With TM, we obtain for Be2SnSiP4 (I-4) a calculated maximum gap around the Fermi energy of 1.090 eV and a calculated electronic gap between occupied and empty levels of 1.090 eV.

With MS-PBEl, we obtain for Au2Zr5HfN2 (I4/mmm, tetragonal) an average volume per atom of 17.4 Å^3/atom.

Calculations on Ag substituting for Cu in CuCr2O4 (I41/amd) (1 in 4) with r2SCAN yield a unit-cell parameter a of 5.929 Å, a c of 8.335 Å, an average distance from the dopant site to its 4 nearest neighbors of 2.147 Å and an atomic volume change ΔΩ/Ω0 of 2.608 %.

With r2SCAN, we obtain for a neutral P vacancy in Na2AgPO4 (I-42m) (32-atom cell) a net spin magnetization integrated over the cell of 1 Bohr magnetons and a maximum local spin moment of 0.279 Bohr magnetons.

With r²SCAN+rVV10, we obtain for orthorhombic WP2 a mean density of states in a window of roughly ±0.4 eV centred on EF of 0.168 states/eV per atom.

Calculations on Ti5MgN6 (C2/m, monoclinic) with SevenNet-0 (machine-learned potential) yield a lowest zone-center optical phonon frequency (negative if imaginary) of 141.8 cm^-1.

Calculations on the point defect Ge_C (next to 4 W) in TiW2SiC4 (P3m1, trigonal) (1 in 16) with PBEsol yield a substitution energy of 1.63 eV.

Calculations on the point defect N_S in Li2K2SSe (P4mm, tetragonal) (1 in 4) with HISS yield a calculated maximum gap around the Fermi energy of 2.756 eV, a calculated electronic gap between occupied and empty levels of 2.756 eV, a net spin magnetization integrated over the cell of 1 Bohr magnetons and a maximum local spin moment of 0.715 Bohr magnetons.

Calculations on Sb2S3 (P-1, triclinic) with HSE06+D3 yield an average volume per atom of 28.9 Å^3/atom. In the lab, Sb2S3 (Pnma) shows a volume of 24.25 Å³/atom (diffraction).

Calculations on Ni7Ca3SiGe (R3m, rhombohedral) with r2SCAN yield a polycrystalline transverse sound velocity of 2.981 km/s and an elastic Debye temperature θD of 403.0 K.

With mBEEF, we obtain for Cd3AlPd12 (Im-3m, cubic) a mean density of states in a window of roughly ±0.4 eV centred on EF of 0.820 states/eV per atom and a formation energy referenced to the Pm-3m phases of Pd3Cd and Pd3Al of 7.716 meV/atom.

Calculations on the point defect V_O^{×} (next to 3 In and 1 Zn) in In4ZnMgO8 (R3m, rhombohedral) (28-atom cell, from the pure elements) with r2SCAN yield an energy of formation of 4.48 eV.

Calculations on the point defect V_O^{×} (site 3 of 3) in wattersite Hg5CrO6 (24-atom cell, from the pure elements) with WC yield an energy of formation of 1.52 eV.

Calculations on the point defect Te_Se (next to 1 Mo and 2 Ti) in NbMo2TiSe8 (Pmm2, orthorhombic) (1 in 16) with r²SCAN+rVV10 yield a unit-cell parameter a of 3.390 Å, a cell parameter along the b axis of 13.04 Å, a c of 5.905 Å, an average distance from the dopant site to its 3 nearest neighbors of 2.742 Å and an atomic volume change ΔΩ/Ω0 of 1.821 %.

With HSE06, we obtain for the Ga-III(101) surface (I4/mmm, tetragonal) (9.5 Å film) (remark: doubtful) a work function of 3.95 eV. In experiments on Ga (Cmce), the work function is 4.35 eV (polycrystal, 273 K, photoemission).

With OFR2, we obtain for RuLiO2 (Pnnm, orthorhombic) a mean density of states in a window of roughly ±0.4 eV centred on EF of 0.468 states/eV per atom.

With r²SCAN+SOC, we obtain for the point defect Al_Mg in Zr4Mg3 (P6_3/m, hexagonal) (1 in 12) a mean density of states in a window of roughly ±0.4 eV centred on EF of 0.773 states/eV per atom.

Calculations on the point defect Cd_Pb^{×} (site 4 of 4) in CdPb4Se2Te3 (Cm, monoclinic) (30-atom cell) with HSEsol yield a calculated maximum gap around the Fermi energy of 1.076 eV and a calculated electronic gap between occupied and empty levels of 1.076 eV.

Calculations on a (100) film of YInGaN3 (about 11 Å thick (on the ordered crystal's own axes), with Sb for the outermost N) with HSE06 yield a calculated minimum vertical band gap of 1.266 eV.

With r2SCAN, we obtain for the point defect V_O^{×} in CoOsBaO6 (P312, trigonal) (27-atom cell) (remark: doubtful) a net spin magnetization integrated over the cell of 1 Bohr magnetons and a maximum local spin moment of 1.054 Bohr magnetons.

Calculations on the ZnLiPO4(100) surface (I-4, tetragonal) (4.7 Å film) with HSE06 yield an E_surf of 0.65 J/m^2.

With optPBE-vdW, we obtain for the point defect Ni_Mn in MnNaSi2O6 (C2/c, monoclinic) (1 in 4) a net spin magnetization integrated over the cell of 13 Bohr magnetons and a maximum local spin moment of 3.559 Bohr magnetons.

Calculations on a neutral Y-on-Al antisite in YSc4AlN6 (P3m1) (48-atom cell, from the pure elements) with OFR2 (remark: doubtful: it includes the strain energy of another functional's geometry) yield an energy of formation of -0.56 eV.

Calculations on the (010) surface of MgHg2SSe2 (Cmc21) (10.9 Å film) with HSE06 yield a ⟨dNN⟩ of 2.506 Å, a separation of the film's two opposite outermost atomic planes of 9.103 Å and a closest atom–atom distance of 2.353 Å.